Calculated properties

B2NP (space group Pmc21), -3.6% biaxial strain in the (100) plane by r2SCAN meta-GGA -> atomic volume 8.2 A^3/atom
V2Ni (space group Fmmm, no. 69), -1% biaxial strain in the (010) plane by HSE06 hybrid DFT -> atomic volume 11.9 A^3/atom
Hf3Si5C8 (space group P3m1, no. 156) by r2SCAN meta-GGA -> atomic volume 12.4 A^3/atom
Ba4SbBiO (space group I4mm, no. 107) by PET-OMAD-S (machine-learned potential) -> atomic volume 36.2 A^3/atom
Ta2MoN3 (space group R32, no. 155) by DFT-LDA -> atomic volume 10.2 A^3/atom
ordered Cs0.5Na0.5Br (space group R-3m, no. 166), at 3 GPa by DFT (PBEsol) -> atomic volume 30.5 A^3/atom
rhombohedral perovskite BiAlO3 by DFT (PBEsol) -> atomic volume 11.0 A^3/atom
LuPt2Al3 (space group P6/mmm, no. 191) by r2SCAN meta-GGA -> atomic volume 17.0 A^3/atom
InGa5P5Sb (space group P3m1, no. 156) by r2SCAN meta-GGA -> atomic volume 22.5 A^3/atom
AgAsO3 (space group C2/m, no. 12) by PET-OMAD-S (machine-learned potential) -> atomic volume 12.3 A^3/atom; vs measured: AgAsO3 (Pca21): volume = 13.57 Å³/atom (diffraction)
MgNiCu (space group Imma, no. 74) by DFT (PBEsol) -> atomic volume 13.3 A^3/atom
PbMg4SeTe4 (space group I4/mmm, no. 139) by HISS+SOC -> atomic volume 26.7 A^3/atom
CoAu5 (space group Cmmm, no. 65) by AM05 (remark: not the ground state; doubtful: it relaxed to a cell whose proportions differ from the given one's by over 8%) -> atomic volume 16.3 A^3/atom
Ba4SbICl4 (space group Cm), +0.5% uniaxial strain along [010] by DFT (PBEsol) -> atomic volume 37.1 A^3/atom
Y4AsBiSb2 (space group Cmmm) by optB88-vdW -> atomic volume 29.2 A^3/atom
AuCuGa2Se4 (space group I-42m) by SOGGA -> atomic volume 22.5 A^3/atom
ordered Sc0.5In0.5N (space group I4_1/amd, no. 141), at 10 GPa by r2SCAN meta-GGA -> atomic volume 11.6 A^3/atom
CdHg2ZnTe4 (space group I-4, no. 82) by CAM-B3LYP -> atomic volume 33.8 A^3/atom
ZrAgGa (space group F-43m, no. 216) by PET-OMat-S (machine-learned potential) -> atomic volume 20.8 A^3/atom
ordered Si0.3Ge0.7 (space group R3m, no. 160) by Tersoff (force field) -> atomic volume 21.8 A^3/atom
Ba2Cd2As2O (space group I4/mmm, no. 139) by MACE-MPA-0 (machine-learned potential) -> atomic volume 26.3 A^3/atom
Cs2PdTe2 (space group Immm, no. 71) by MS1 -> atomic volume 39.7 A^3/atom
ScTa2 (space group Fd-3m, no. 227) by r2SCAN meta-GGA -> atomic volume 20.5 A^3/atom
PbSiGe2 (space group C2/m, no. 12), +3% uniaxial strain along [010] by HSE06 hybrid DFT -> atomic volume 26.4 A^3/atom
MgZrN2 (space group R-3m, no. 166), -3% biaxial strain in the (0001) plane by DFT (PBEsol) -> atomic volume 10.8 A^3/atom
BaPtGa2 (space group R-3m, no. 166) by DFT (PBEsol) -> atomic volume 23.4 A^3/atom
SrGa4Se7 (space group C2/c) by DFT (PBEsol) -> atomic volume 27.6 A^3/atom
ZrTi3Ta4Si4 (space group Amm2, no. 38) by PET-OMAD-S (machine-learned potential) -> atomic volume 16.7 A^3/atom
Gd3Sc3TeO12 (space group R3, no. 146) by HSE06 hybrid DFT -> atomic volume 12.7 A^3/atom
Ca2CuO2I (space group R-3m, no. 166) by DFT (PBEsol) -> atomic volume 20.1 A^3/atom
Cu2Co (space group P-3m1) by HSE12 (remark: doubtful) -> atomic volume 12.5 A^3/atom
Ba2SbO6 (space group Fm-3m, no. 225) by DFT (PBEsol) -> atomic volume 15.7 A^3/atom